## NiWAs2 (No. 194), on the lattice of NiWP2
mBEEF results
density of electronic states g(E) within roughly 0.2 eV on either side of the Fermi level: 0.233 states/eV per atom

## Cs2Cu2HfSe4 (C2)
SCAN+rVV10 results
remark: doubtful: it includes the strain energy of another functional's geometry
energy difference ΔE with respect to the C222 arrangement having 100% dissimilar-atom pairs: 142.2 meV atom⁻¹

## Al3AuO6 (No. 2), at 6 GPa
HSE06 results
calculated bandgap: 3.56 eV

## VNbO4 (No. 113)
PBEsol results
average volume per atom: 10.8 Å^3/atom

## Co3Cu2Pd2Ni (No. 115), on the lattice of Co3Pt2Pd2Ni
PBEsol results
density of electronic states g(E) within roughly 0.2 eV on either side of the Fermi level: 1.394 states/eV per atom
spin polarisation of the electronic states near the Fermi level: -76.73 %
maximum spin magnetic moment on a single atom: 1.831 Bohr magnetons

## InAl3NAs3 (Pmm2)
PBEsol results
average volume per atom: 19.9 Å^3/atom

## ordered BeS0.5Se0.5 (No. 122), -2% biaxial strain in the (100) plane
GLLB-SC results
remark: doubtful
electron effective mass: 0.36 m_0

## YNiS3 (No. 62), -1% biaxial strain in the (001) plane
PBEsol results
density of electronic states g(E) within roughly 0.4 eV on either side of the Fermi level: 0.480 states/eV per atom
strain energy Es: 0.633 meV atom⁻¹
average of the two in-plane principal stresses (tension taken as positive): -0.415 GPa

## In3Al2N2Sb3 (No. 160)
HSE06 results
calculated bandgap: 0.00 eV

## Rb2SrCdSb2 (No. 115)
AK13 results
directionally averaged hole effective mass (harmonic mean): 0.951 m_0

## Pd6NiBi (P4/mmm)
PET-OMat-S (machine-learned potential) results
formation energy per atom: -0.10 eV atom⁻¹

## ZrSiO4 (No. 47), on the lattice of GeSiO4
PBEsol results
mean nearest-neighbour distance: 1.771 Å
mean distance between the zirconium site and the 6 closest atoms: 1.911 Å

## Au4Mg3 (No. 71)
r²SCAN results
average volume per atom: 17.5 Å^3/atom

## NbCo3Si2 (No. 123)
MACE-MPA-0 (machine-learned potential) results
average volume per atom: 11.9 Å^3/atom

## LiNbRhTl (F-43m)
PET-OMat-S+D3(BJ) (machine-learned potential) results
remark: without LO-TO splitting
maximum zone-center phonon frequency (no LO-TO splitting): 394 cm⁻¹

## Sr3Bi2Se6 (R-3m), +1.2% uniaxial strain along [1-100]
r2SCAN+D3(BJ) results
average volume per atom: 29.9 Å^3/atom

## TiCo (No. 221), -3.6% uniaxial strain along [111]
PBEsol+SOC results
remark: doubtful
maximum spin magnetic moment on a single atom: 0.645 Bohr magnetons

## Ti3C2Si (P63/mmc)
HSE06 results
calculated bandgap: 0.00 eV
measured: band gap 0 eV (a metal, no gap)

## Au2AgSb (P4/mmm)
HSE06 results
remark: without LO-TO splitting
maximum zone-center phonon frequency (no LO-TO splitting): 126 cm⁻¹

## NbSeSH (R3m), -4.5% uniaxial strain along [11-20]
PET-OMat-S+D3(BJ) (machine-learned potential) results
strain energy Es: 22.22 meV atom⁻¹
uniaxial stress (tension positive): -10.62 GPa

## CaPdGa2Ge (No. 107)
HSE06 results
density of electronic states g(E) within roughly 0.2 eV on either side of the Fermi level: 0.219 states/eV per atom

## TiIrCuAl5 (No. 156)
rev-vdW-DF2 results
remark: doubtful: it includes the strain energy of another functional's geometry
formation energy per atom: -0.44 eV atom⁻¹

## C8H5NiS5 (P21), at 6 GPa
HISS results
calculated bandgap: 1.31 eV

## OsSn2 (No. 140), +1.5% uniaxial strain along [100]
PET-MAD-S 1.6 (machine-learned potential) results
strain energy Es: 2.234 meV atom⁻¹
uniaxial stress (tension positive): 2.454 GPa